DFT results

* Li2CaSiO4 (No. 121): HSE06 hybrid DFT calculated band-gap energy 7.30 eV
* Cs2Se3 (No. 36): r2SCAN+rVV10 atomic volume 37.0 Å^3/atom; vs experiment: volume 37.86 Å³/atom (diffraction)
* Ti3Nb3Sn2 (No. 155), (12-32) surface: r2SCAN meta-GGA E_surf 1.85 J/m²
* orthorhombic SrCuO2: r2SCAN+U+rVV10 atomic volume 14.1 Å^3/atom
* aphthitalite (K3Na(SO4)2): HSE06 hybrid DFT calculated smallest valence-to-conduction band separation at the same k-point 7.57 eV
* CaPtAl6 (No. 123): the RPA on formation and cohesion (on r2SCAN's orbitals) E_coh (RPA) 3.81 eV/atom, RPA-calculated E_form -0.503 eV/atom
* SrMo2TeO9 (No. 4): r2SCAN meta-GGA net magnetic moment μ 0.00 Bohr magnetons per atom
* ZrPdSn (F-43m): r2SCANh net magnetic moment μ 0.00 Bohr magnetons per atom